Calculated properties

Formula  Space group  Case  Theory  Remark  Calculated band gap [eV]  measured
PdSb2  C2/c  -3.6% biaxial strain in the (001) plane, other dimensions held  PBEsol  -  0.0  unstrained PdSb2 (Pa-3): band gap 0 eV (a metal, no gap)
monoclinic gallium aluminum oxide (GaAlO3)  Cm  (010) plane strained biaxially by -3%  LDA  -  3.2  GaAlO3 (alloy, R-3c): band gap 6.45 eV (film, XPS energy-loss onset)
cubic lead bismuth tantalum oxide (Pb2BiTaO6)  Fm-3m  -  PBE  doubtful  0.8  -
LuAuGe  P63mc  -  PBE  -  0.0  -
Cu2O  Pn-3m  -  r2SCANh  -  1.6  band gap 2.2 eV (direct)
alpha-cesium lead iodide  -  -  HSE06@PBE  -  2.0  -
trigonal Hg2AsCl  P3m1  -  PBEsol  -  0.0  -
SnZnO2  P4mm  at 2 GPa  HSE06@PBE  -  1.8  -
trigonal cesium rhodium copper carbide (Cs4RhCuC4)  P-3m1  (11-20) plane strained biaxially by +4.5%  vdW-DF  -  0.8  -
SbFeO3  R3c  -  HSE03  -  2.6  -
alpha-dicobalt silicide  -  -  LDA  -  0.0  band gap 0 eV (metallic, no gap)
indium monosulfide  -  ultrathin sheet  HSE06@PBE  -  2.4  -
tetragonal MgZrRuIn intermetallic  P4mm  +3% axial strain in the [110] direction  WC  -  0.0  -
hexagonal ordered Na0.75Li0.25S  P-6m2  -3% axial strain in the [0001] direction  GW (G0W0 from PBE)  -  2.9  -
Pb2SbVO6  P4/mmm  -  PBE  -  0.0  -
alpha-cristobalite germanium dioxide  -  +1.6% (110) biaxial strain, out-of-plane dimension fixed  HSE06@PBE  -  5.3  unstrained GeO2 (rutile, P42/mnm): band gap 4.68 eV